Formula	Space group	System	experimental value	Theory	Volume [Å³ per atom]
monoclinic FeAsTe	#14	-2% strain applied along the [010] axis	-	HISS	17.4
tetragonal RbAgCl2	#129	-	-	DFT (LDA)	26.5
rhombohedral ordered Cd0.25Zn0.75S0.75Se0.25	#160	-	-	DFT-PBEsol	21.3
cubic Ti3AuN	#221	+2% equibiaxial strain in (001)	-	MS1	14.3
hexagonal Ni6InSn	#187	-	-	MACE-MPA-0 (machine-learned potential)	13.0
rhombohedral ordered In0.6Ga0.4N	#160	-	-	hybrid DFT (HSE06)	13.8
orthorhombic Sc2HfC2	#71	-	-	r²SCAN+SOC	15.3
LaTaO4	C2/c	-	LaTaO4 (Cmc21): volume 13.61 Å³/atom (diffraction)	DFT (r2SCAN)	13.8
monoclinic Ba2LaZrO6	#12	-2.4% strain applied along the [010] axis	-	MACE-MPA-0 (machine-learned potential)	17.2
rhombohedral ordered Mg0.4Cd0.6S0.2Se0.8	#160	-0.75% equibiaxial strain in (0001)	-	vdW-DF2	29.2
BaSbAsO6	P312	at 8 GPa	-	DFT-PBEsol	13.7
Cd3ZnSe4	R3m	-	-	DFT (r2SCAN)	27.3
tetragonal ordered MgS0.8Te0.2	#119	+1% equibiaxial strain in (001)	-	DFT (LDA)	24.4
Al7P4Sb3	R3	-	-	DFT-PBEsol	23.8
cubic SrAlF6	#225	+2.4% equibiaxial strain in (001)	-	PBEsol+D3(BJ)	19.2
tetragonal ZrSn	#123	-	-	DFT (LDA)	21.1
trigonal CaAg2SeTe	#156	-	-	DFT-PBEsol	24.2
černýite (copper cadmium tin sulfide)	-	+2.4% strain applied along the [001] axis	-	PBE0	21.6
beta-AuSe	C2/m	+1.5% uniaxial strain along [001]	unstrained AuSe (C2/m): volume 23.02 Å³/atom (diffraction)	optB88-vdW	23.7
cubic Mg3NBi	#221	under 5 GPa pressure	-	DFT-PBEsol	16.0
monoclinic ordered Ba0.75Sr0.25CaSn	#6	-	-	hybrid DFT (HSE06)	37.6
Hg2ZnSeTe2	Imm2	at 3 GPa	-	Stillinger-Weber (force field)	28.2
rhombohedral ordered Hg0.25Mg0.75S0.5Te0.5	#160	-	-	hybrid DFT (HSE06)	28.3
tetragonal IrAuSn4	#123	-	-	GAM	24.8
SrBrCl	F-43m	-	-	PET-OMAD-S (machine-learned potential)	30.0
NiAs-type niobium monosulfide	-	-	volume 15.42 Å³/atom (diffraction)	hybrid DFT (HSE06)	15.2
trigonal IrPtCu2Al4	#156	-	-	DFT-PBEsol	14.5
trigonal Hf3S4Se2	#156	-	-	MACE-MPA-0+D3(BJ) (machine-learned potential)	22.3
tetragonal B5N4Sb	#82	-	-	DFT (r2SCAN)	8.0
orthorhombic ordered Cd0.25Zn0.25Hg0.5S0.25Te0.75	#38	-	-	hybrid DFT (HSE06)	31.2
orthorhombic ordered In0.2Ga0.6Al0.2N	#44	-	-	DFT (r2SCAN)	11.9
CsPbI3	I4/mcm	-	CsPbI3 (Pnma): volume 44.51 Å³/atom (295 K, diffraction)	DFT (LDA)	44.6